NbMo (Cmmm, no. 65), (001)-plane biaxial strain: -2% | DFT-LDA | average volume per atom 16 Å3/atom
W3MoSe4Te4 (P3m1, no. 156) | rev-vdW-DF2 | average volume per atom 23 Å3/atom
LaZn2 (P6/mmm, no. 191) | DFT-LDA | average volume per atom 21 Å3/atom [experiment: LaZn2 (Imma): volume 23.00 Å³/atom (diffraction)]
ordered InP0.5Sb0.5 (P-4m2, no. 115) | GGA-PBE | average volume per atom 31 Å3/atom
ordered Ge0.25Si0.75 (P-4m2, no. 115) | DFT-LDA | average volume per atom 20 Å3/atom
HgZnSnS4 (I-4, no. 82), -1.5% uniaxial deformation along [110] | PET-OMat-S (machine-learned potential) | average volume per atom 25 Å3/atom
thiospinel ZnCo2S4 | RPBE | average volume per atom 16 Å3/atom
InAlO3 (R32, no. 155) | PET-MAD-S 1.6 (machine-learned potential) | average volume per atom 11 Å3/atom
WMoS2Se2 (P-6m2), +0.5% uniaxial strain along [1-100] | rev-vdW-DF2 | average volume per atom 19 Å3/atom
Rb2Pd3Se4 (Fddd, no. 70) | PET-MAD-S 1.6 (machine-learned potential) | average volume per atom 27 Å3/atom
titanium carbide (P6_3/mmc, no. 194) | MACE-MPA-0 (machine-learned potential) | average volume per atom 12 Å3/atom [experiment: TiC (Fm-3m): volume 10.13 Å³/atom (diffraction)]
α2-trititanium aluminide, +1% uniaxial deformation along [0001] | r²SCAN | average volume per atom 17 Å3/atom [experiment: unstrained Ti3Al (P63/mmc): volume 16.72 Å³/atom (300 K, diffraction)]
ordered Al0.75In0.25N (P-43m, no. 215) | GGA-PBE | average volume per atom 12 Å3/atom
ZrWGe (Ima2, no. 46) | PET-OMAD-S (machine-learned potential) | average volume per atom 17 Å3/atom
PtCu2Al3 (P4/mmm, no. 123) | DFT-LDA | average volume per atom 13 Å3/atom
CsCl-type lithium auride (Pm-3m, no. 221) | r²SCAN | average volume per atom 15 Å3/atom